Simulation summary

When CuAlSe2 (chalcopyrite, I-42d) is measured, the band gap is 2.67 eV. Within HSE06 hybrid DFT, CuAlSe2 (P42/m) is found to have a computed E_gap of 3.8 eV.

an Ag1 Ba1 Sb1(100) slab (I4_1md) (7.1 Å film) was studied in DFT (PBEsol), where its computed E_gap equals 0.0 eV.

a Ca1 Cu4 Zn4(101) slab (I4/m) (11.4 Å film) was studied in HSE03, where its computed E_gap equals 0.0 eV.

As1 N1 Sr2 Zn1 (P2_1/m) was studied in rSCAN, where its computed E_gap equals 1.1 eV.

Within HSE06 hybrid DFT, a freestanding sheet of Se1 Te3 W2 (Cm) (1 layer) is found to have a computed E_gap of 1.6 eV.

Br6 Cd1 Rb1 Sb1 (P312) was studied in r2SCAN meta-GGA, where its computed E_gap equals 3.3 eV.

Cs3 K3 S1 Se3 Te2 (R3) was studied in DD-RSH-CAM, where its computed E_gap equals 2.7 eV.

Mg1 Rh4 Se8 (F-43m) was studied in HSE06 hybrid DFT, where its computed E_gap equals 0.0 eV.

Measurements on bulk Al1 Li1 Se2 (Pna21) find a band gap of 3.6 eV (powder, optical band gap). an Al1 Li1 Se2(010) slab (Pna2_1) (12.4 Å film) was studied in r2SCAN meta-GGA, where its computed E_gap equals 3.5 eV.

an Al1 Au1 Cu1 Mn1(110) slab (F-43m) (4.3 Å film) was studied in r2SCAN meta-GGA, where its computed E_gap equals 0.0 eV.

Within HSE06 hybrid DFT, Li3 S4 Sb1 (Pmn2_1) is found to have a computed E_gap of 3.3 eV.

A thin film exposing the (11-20) face of Ge2 Pt2 Zn1 (about 9 Å thick (on the ordered crystal's own axes)) was studied in DFT (PBEsol), where its computed E_gap equals 0.0 eV.

Al4 S3 Te3 (Cm) was studied in OFR2, where its computed E_gap equals 2.5 eV.

Experiment gives bulk Ag2 Ba1 Ge1 S4 (I-42m) a band gap of 2.02 eV (powder, UV-Vis-NIR diffuse reflectance). Within DFT (PBEsol), an Ag2 Ba1 Ge1 S4(010) slab (I222) (10.3 Å film) is found to have a computed E_gap of 1.1 eV.

Within DFT (PBEsol), Ag3SiTe4 (I-42m) is found to have a computed E_gap of 0.0 eV.

Within HSE06 hybrid DFT, the (10-10) surface of Zr2In (P63/mmc) (8.7 Å film) is found to have a computed E_gap of 0.0 eV.

WAlO4 (C2/m) was studied in HSE06 hybrid DFT, where its computed E_gap equals 2.3 eV.

Within HSE06 hybrid DFT, the (11-20) surface of Rh3NiAl6 (P3m1) (4.1 Å film) is found to have a computed E_gap of 0.0 eV.

Within DFT (PBEsol), B2 Co3 Mn1 (Fmm2) is found to have a computed E_gap of 0.0 eV.

Within r2SCAN+rVV10, Fe4Pd5 (I4/mmm) is found to have a computed E_gap of 0.0 eV.

F8 Hg3 Mg4 Zn1 (R-3m) was studied in HSE06 hybrid DFT, where its computed E_gap equals 0.0 eV.

The (010) surface of CdSiN2 (Pna21) (13.3 Å film) was studied in HSE06 hybrid DFT, where its computed E_gap equals 2.6 eV.

a Cu4 Pd4 Pt1(001) slab (I4/mmm) (5.6 Å film) was studied in HSE06 hybrid DFT, where its computed E_gap equals 0.0 eV.

Pb10 S1 Se8 Te1 (P-1) was studied in LAK, where its computed E_gap equals 1.0 eV.

Within HSE06 hybrid DFT, a K1 Te2 Y1(10-10) slab (R-3m) (12.8 Å film) is found to have a computed E_gap of 0.0 eV.

Fe1 Ge1 Mn2 (F-43m) was studied in HSE06 hybrid DFT, where its computed E_gap equals 0.0 eV.

an Au8 Ga2 Mg1(110) slab (C2/m) (7.7 Å film) was studied in HSE06 hybrid DFT, where its computed E_gap equals 0.0 eV.

a Hf1 O8 Ti1 W2(100) slab (Imm2) (10.1 Å film) was studied in HSE06 hybrid DFT, where its computed E_gap equals 0.0 eV.

Within DFT (PBEsol), an Al1 Rh1 Ru1 Ti1(110) slab (F-43m) (10.6 Å film) is found to have a computed E_gap of 0.0 eV.

a Mo1 N1 Ti1(100) slab (P4/nmm) (6.1 Å film) was studied in DFT (PBEsol), where its computed E_gap equals 0.0 eV.

Within HSE06 hybrid DFT, an Ir1 Mg1 Ni1 Sc1(110) slab (F-43m) (8.8 Å film) is found to have a computed E_gap of 0.0 eV.

A freestanding sheet of F12 Ni1 V2 (P-1) (1 layer) was studied in HSE06 hybrid DFT, where its computed E_gap equals 3.3 eV.